Computed values

We ran PBE+D3(BJ) on TiPt2Se6 in P-3m1 (+2.4% axial strain in the [1-100] direction) and found that its lattice constant a is 3.748 Å, its lattice constant c is 15.52 Å, its density is 8.150 g/cm³, its mean distance to the nearest neighbour is 2.535 Å, its shortest distance from Ti to its first shell of neighbours is 2.588 Å and its longest distance from Ti to its first shell of neighbours is 2.614 Å.
When Li4SrSe2I2 in P4/mmm (-2% axial strain in the [110] direction) is calculated with GGA-PBEsol, the calculated band gap is 1.96 eV.
When Sr3SnTi2O9 in P4/mmm is calculated with GGA-PBE, the volume is 12.8 Å³/atom.
Experiment gives unstrained Sn (Fd-3m) a volume of 34.19 Å³/atom (diffraction). We ran PET-OMat-S (machine-learned potential) on diamond cubic elemental tin (biaxially strained by +0.75% in the (001) plane) and found that its volume is 37.1 Å³/atom.
When TiNbW2Co8 in P3m1 is calculated with PET-OMat-S (machine-learned potential), the shear modulus (Hill average) is 98.04 GPa, the Young's modulus (Hill average) is 254.5 GPa, the elastic constant C11 is 374.6 GPa, the elastic constant C12 is 135.1 GPa, the elastic constant C13 is 129.3 GPa and the elastic constant C33 is 354.7 GPa.
We ran GFN1-xTB (tight binding) on zinc-blende SnGe (biaxially strained by -1.5% in the (110) plane) and found that its volume is 27.9 Å³/atom.
When HfTaSSe3 in P3m1 (fixed HfVSSe3 cell) is calculated with rev-vdW-DF2, the calculated band gap is 0.00 eV.
When Ba2InCoO5 in Imma is calculated with r2SCAN meta-GGA, the calculated gap between filled and empty bands at the mesh's k-points, which can be wider than the band gap (0 if under 0.1 eV) is 0.89 eV.
We ran GGA-PBEsol on strontium zirconium oxide in Pm-3m (fixed SrTiO3 cell) and found that its mean distance to the nearest neighbour is 2.107 Å and its mean distance from the Zr site to its 6 nearest neighbours is 1.946 Å.
When BaSrNBr in R3m is calculated with WC, the calculated smallest direct gap is 1.490 eV.
As measured, SrWO4 (I41/a) at ambient pressure has a highest zone-centre phonon of 921 cm⁻¹ (room-temperature Raman scattering). We ran r2SCAN meta-GGA on scheelite SrWO4 in I41/a (at 8 GPa) (remark: without LO-TO splitting) and found that its highest zone-center phonon is 954 cm-1.
When unstrained BaO2 (C11, I4/mmm) is measured, the static permittivity is 10.7 (at 2 MHz). We ran GGA-PBEsol on tetragonal barium dioxide in I4/mmm (under biaxial strain of +1.6% in the (100) plane, other dimensions fixed) and found that its static dielectric constant is 18.5.
When InGaAl2N4 in Cm (biaxially strained by -0.8% in the (001) plane) is calculated with PBE+D3(BJ), the calculated smallest direct gap is 1.870 eV.
We ran rVV10 on CsCl-type LiHg (-1.5% axial strain in the [110] direction) and found that its density of states within about 0.2 eV of the Fermi level is 0.324 states/eV per atom, its mean Fermi velocity is 11.41 10⁵ m/s, its energy relative to the unstrained cell is 0.263 meV/atom and its uniaxial stress, positive in tension is -0.471 GPa.
When AlIn3PSb3 in R3m is calculated with PET-OMat-S+D3(BJ) (machine-learned potential), the bulk modulus is 49 GPa.
When Cd2SSe in P3m1 is calculated with HSE06@PBE, the calculated band gap is 1.46 eV.